According to PET-OMat-S (machine-learned potential), AlInN$_{3}$Y (Amm2) has a lowest optical phonon at the zone centre (negative if imaginary) of -310.0 cm⁻¹.

According to DFT (PBEsol), ordered Hf$_{0.25}$Zr$_{0.75}$O$_{2}$ (I$\bar{4}$2m) (at p = 12 GPa) has a lowest optical phonon at the zone centre (negative if imaginary) of 123.0 cm⁻¹.

At the DFT (PBEsol) level, B20 cobalt monosilicide ((001) in-plane biaxial strain of -1%) shows a lowest optical phonon at the zone centre (negative if imaginary) of 207.9 cm⁻¹.

At the DFT (PBEsol) level, Ag$_{2}$HgSiTe$_{4}$ (I$\bar{4}$2m) shows a lowest optical phonon at the zone centre (negative if imaginary) of 23.21 cm⁻¹.

At the MACE-MPA-0 (machine-learned potential) level, LaAu3Al7 (R-3c) shows a lowest optical phonon at the zone centre (negative if imaginary) of 76.77 cm⁻¹.

At the DFT (PBEsol) level, zincblende manganese mononitride (+2% biaxial strain parallel to (110), zero out-of-plane strain) shows a lowest optical phonon at the zone centre (negative if imaginary) of 469.3 cm⁻¹.

At the PET-MAD-S 1.6 (machine-learned potential) level, Ru3Ag (Immm) shows a lowest optical phonon at the zone centre (negative if imaginary) of -96.20 cm⁻¹.

At the DFT (PBEsol) level, O$_{2}$PbSeZr (P4/mmm) shows a lowest optical phonon at the zone centre (negative if imaginary) of -193.4 cm⁻¹.

According to PET-MAD-S 1.6 (machine-learned potential), N$_{3}$TiV$_{2}$ (I4/mmm) has a lowest optical phonon at the zone centre (negative if imaginary) of -79.75 cm⁻¹.

At the MACE-MPA-0 (machine-learned potential) level, BGaNP (P3m1) (at p = 15 GPa) shows a lowest optical phonon at the zone centre (negative if imaginary) of 124.8 cm⁻¹.

According to SevenNet-l3i5 (machine-learned potential), rhombohedral aluminum carbide (+3.6% biaxial strain parallel to (11$\bar{2}$0), zero out-of-plane strain) has a lowest optical phonon at the zone centre (negative if imaginary) of 170.2 cm⁻¹.

At the MACE-MPA-0 (machine-learned potential) level, O$_{6}$PbRu$_{2}$Sr (I$\bar{4}$2m) shows a lowest optical phonon at the zone centre (negative if imaginary) of -86.46 cm⁻¹.

As measured, unstrained La2O2S (P-3m1) has an electronic permittivity of 4.67. As measured, unstrained La2O2S (hexagonal, P-3m1) has a refractive index of 2.2 (single crystal). According to DFT (PBE), hexagonal lanthanum oxysulfide ([11$\bar{2}$0], [1$\bar{1}$00] shear strain component = +6.75%) has a lowest optical phonon at the zone centre (negative if imaginary) of 96.16 cm⁻¹, a mean electronic relative permittivity of 5.253 and a long-wavelength refractive index (mean over directions) of 2.292.

At the DFT (PBEsol) level, cubic sodium thioantimonate (+2% axial strain along [111] at fixed cross-section) shows a lowest optical phonon at the zone centre (negative if imaginary) of 52.83 cm⁻¹, a mean electronic relative permittivity of 4.983 and a long-wavelength refractive index (mean over directions) of 2.232.

At the DFT (r2SCAN) level, marcasite-type OsP2 (Pnnm) (+1% uniaxial strain along [100]) shows a lowest optical phonon at the zone centre (negative if imaginary) of 155.4 cm⁻¹.

According to MACE-MPA-0+D3(BJ) (machine-learned potential), Al$_{3}$O$_{6}$Sc (R3) has a lowest optical phonon at the zone centre (negative if imaginary) of 231.1 cm⁻¹.

At the SevenNet-l3i5 (machine-learned potential) level, AlLa$_{2}$O$_{6}$Sc (P4/mmm) shows a lowest optical phonon at the zone centre (negative if imaginary) of -98.26 cm⁻¹.

According to DFT (PBEsol), As$_{3}$Sb (Pm) (at p = 1 GPa) has a lowest optical phonon at the zone centre (negative if imaginary) of 62.30 cm⁻¹.

At the DFT (PBE) level, rutile tin dioxide (P4$_{2}$/mnm) ([100], [001] shear strain component = +1.5%) shows a lowest optical phonon at the zone centre (negative if imaginary) of 108.8 cm⁻¹.

At the DFT-LDA level, ZrN (P63/mmc) (-3% biaxial strain in the (0001) plane) shows a lowest optical phonon at the zone centre (negative if imaginary) of 199.3 cm⁻¹.

At the DFT (PBEsol) level, H$_{6}$Mg$_{2}$Os (Fm$\bar{3}$m) ((111) in-plane biaxial strain of -1.5%) shows a lowest optical phonon at the zone centre (negative if imaginary) of 177.2 cm⁻¹, a mean electronic relative permittivity of 5.248, a long-wavelength refractive index (mean over directions) of 2.291 and a birefringence (extraordinary less ordinary index) of 0.007.

At the DFT (r2SCAN) level, černýite (copper cadmium tin sulfide) shows a lowest optical phonon at the zone centre (negative if imaginary) of 59.30 cm⁻¹.

At the DFT (PBEsol) level, a 2D slab of ordered In$_{0.5}$Ga$_{0.5}$Se shows a lowest optical phonon at the zone centre (negative if imaginary) of 44.59 cm⁻¹.

At the EAM (force field) level, Ni$_{5}$Pd (P$\bar{6}$m2) shows a lowest optical phonon at the zone centre (negative if imaginary) of 53.11 cm⁻¹.

At the MEAM (force field) level, Fe$_{2}$MnNi$_{3}$ (P4/mmm) shows a lowest optical phonon at the zone centre (negative if imaginary) of 81.55 cm⁻¹.

At the DFT-LDA level, B2 VRu (Pm-3m) (+2% biaxial strain in the (001) plane) shows a lowest optical phonon at the zone centre (negative if imaginary) of 88.13 cm⁻¹.

At the PBE+D3(BJ) level, ordered SnS$_{1.5}$Se$_{0.5}$ (P3m1) (at p = 1 GPa) shows a lowest optical phonon at the zone centre (negative if imaginary) of 34.30 cm⁻¹.

At the PET-OMat-S (machine-learned potential) level, a 2D slab of AsFPt (uniaxial strain of +3% in the sheet plane, transverse to the shortest primitive vector, no Poisson relaxation) shows a lowest optical phonon at the zone centre (negative if imaginary) of 153.1 cm⁻¹.

According to DFT (PBE), ordered Sn$_{0.25}$Ge$_{0.75}$ (P$\bar{3}$m1) ((0001) in-plane biaxial strain of +1.5%) has a lowest optical phonon at the zone centre (negative if imaginary) of 37.44 cm⁻¹.

According to PET-OMat-S (machine-learned potential), Al$_{5}$As$_{3}$GaP$_{3}$ (Cm) has a lowest optical phonon at the zone centre (negative if imaginary) of 63.18 cm⁻¹.

According to DFT (PBEsol), ordered Ga$_{0.5}$Al$_{1.5}$O$_{3}$ (R$\bar{3}$) has a lowest optical phonon at the zone centre (negative if imaginary) of 211.4 cm⁻¹, a mean electronic relative permittivity of 3.376, a long-wavelength refractive index (mean over directions) of 1.837 and a birefringence (extraordinary less ordinary index) of 0.020.

At the DFT (PBEsol) level, MgTe$_{3}$Zn$_{2}$ (P6$_{3}$mc) (fixed CdZn$_{2}$Te$_{3}$ cell) shows a lowest optical phonon at the zone centre (negative if imaginary) of 19.98 cm⁻¹.